First-principles data

- ordered Ca0.5Sr0.5ZrO3 (P4/mmm, #123): MACE-MPA-0+D3(BJ) (machine-learned potential) (remark: without LO-TO splitting) ω_max(Γ) 819 cm-1
- MoHfN2 (P-6m2, #187): DFT (PBE) (remark: without LO-TO splitting) ω_max(Γ) 587 cm-1
- HgZnS2 (P63mc): MACE-MPA-0+D3(BJ) (machine-learned potential) (remark: without LO-TO splitting) ω_max(Γ) 328 cm-1
- Cs2NaAgF6 (Fm-3m): PET-MAD-S 1.6 (machine-learned potential) (remark: without LO-TO splitting) ω_max(Γ) 407 cm-1
- hexagonal diamond tin: PET-OMAD-S (machine-learned potential) (remark: without LO-TO splitting) ω_max(Γ) 181 cm-1 [lab value: Sn (β-Sn, I41/amd): highest zone-centre phonon = 126.6 cm⁻¹ (Γ5 mode, zero-pressure value of fit to pressure data, Raman spectroscopy)]
- WO3 (tungsten trioxide) (Pm-3m, #221), biaxial ε∥ = +0.75%, (110) plane: SevenNet-0 (machine-learned potential) (remark: without LO-TO splitting) ω_max(Γ) 593 cm-1
- zinc-blende GaN (F-43m): DFT (PBE) (remark: without LO-TO splitting) ω_max(Γ) 513 cm-1 [lab value: highest zone-centre phonon = 552 cm⁻¹]
- 2H-silver, biaxial ε∥ = +1.5%, (0001) plane: GFN1-xTB (tight binding) (remark: without LO-TO splitting) ω_max(Γ) 168 cm-1
- NiCo2TiSi2 (Pmc21, #26): PET-OMat-S (machine-learned potential) (remark: without LO-TO splitting) ω_max(Γ) 416 cm-1
- KZnP (P63/mmc), +2% biaxial strain in the (0001) plane: PBE+D4 (remark: without LO-TO splitting) ω_max(Γ) 305 cm-1
- cubic HfO2 (Fm-3m): revPBE (remark: without LO-TO splitting) ω_max(Γ) 555 cm-1 [lab value: HfO2 (monoclinic, P21/c): highest zone-centre phonon = 774 cm⁻¹ (highest Raman-active mode, Raman spectroscopy)]
- VTi3O8 (P2/m, #10): MACE-MPA-0 (machine-learned potential) (remark: without LO-TO splitting) ω_max(Γ) 756 cm-1
- SiAl2 (P-3m1, #164), keeping the GaAl2 lattice: SevenNet-l3i5 (machine-learned potential) (remark: doubtful: it relaxed to a cell whose proportions differ from the given one's by over 8%; without LO-TO splitting) ω_max(Γ) 224 cm-1
- Pb4Sb2O (I4/mmm, #139): SevenNet-l3i5 (machine-learned potential) (remark: without LO-TO splitting) ω_max(Γ) 185 cm-1
- hcp aluminum (P63/mmc, #194), biaxially strained by +1% in the (0001) plane, cell otherwise fixed: DFT (PBEsol) (remark: without LO-TO splitting) ω_max(Γ) 302 cm-1
- ordered In0.75Ga0.25 (Cmmm, #65), at 4 GPa: DFT-LDA (remark: without LO-TO splitting) ω_max(Γ) 148 cm-1
- NbZrO4 (P21, #4): DFT-LDA (remark: without LO-TO splitting) ω_max(Γ) 727 cm-1
- B2 LaMg, biaxial ε∥ = -2%, (001) plane: PET-OMAD-S (machine-learned potential) (remark: without LO-TO splitting) ω_max(Γ) 192 cm-1
- ordered InGa0.5Al0.5S3 (R3, #146): MACE-MPA-0 (machine-learned potential) (remark: without LO-TO splitting) ω_max(Γ) 328 cm-1
- ordered In0.5Al0.5P0.5As0.5 (Pmm2, #25): WC (remark: without LO-TO splitting) ω_max(Γ) 401 cm-1
- MnAu2Al (Fm-3m): DFT (PBEsol) (remark: without LO-TO splitting) ω_max(Γ) 220 cm-1
- LaBiAl2O6 (R32): SevenNet-0 (machine-learned potential) (remark: without LO-TO splitting) ω_max(Γ) 713 cm-1
- VNbN2 (Pmm2, #25): DFT (PBEsol) (remark: without LO-TO splitting) ω_max(Γ) 632 cm-1
- 4H-germanium, strained +1.12% in shear between [1-100] and [0001]: Tersoff (force field) (remark: without LO-TO splitting) ω_max(Γ) 333 cm-1 [lab value: unstrained Ge (diamond, Fd-3m): highest zone-centre phonon = 300.7 cm⁻¹ (single crystal, 298 K, Raman scattering)]
- ordered Hg0.5Zn0.5S0.25Te0.75 (Pm, #6): PET-OMAD-S (machine-learned potential) (remark: without LO-TO splitting) ω_max(Γ) 242 cm-1
- ordered CdSe0.5Te0.5 (P3m1, #156): DFT (PBE) (remark: without LO-TO splitting) ω_max(Γ) 163 cm-1
- CsBrF (I4/mmm, #139): SevenNet-l3i5 (machine-learned potential) (remark: without LO-TO splitting) ω_max(Γ) 300 cm-1
- ordered Sn0.25Ge0.5Si0.25O2 (Cmm2, #35): MACE-MPA-0+D3(BJ) (machine-learned potential) (remark: without LO-TO splitting) ω_max(Γ) 846 cm-1
- 1T-titanium diselenide, biaxial ε∥ = +2%, (0001) plane: DFT-LDA (remark: without LO-TO splitting) ω_max(Γ) 292 cm-1
- Al5Ni (Amm2, #38): EAM (force field) (remark: doubtful: it relaxed to a cell whose proportions differ from the given one's by over 8%; without LO-TO splitting) ω_max(Γ) 289 cm-1
- SnZrS4 (Cmmm, #65): PET-OMat-S (machine-learned potential) (remark: without LO-TO splitting) ω_max(Γ) 364 cm-1
- In2Te5 (I4/m): PET-MAD-S 1.6 (machine-learned potential) (remark: without LO-TO splitting) ω_max(Γ) 187 cm-1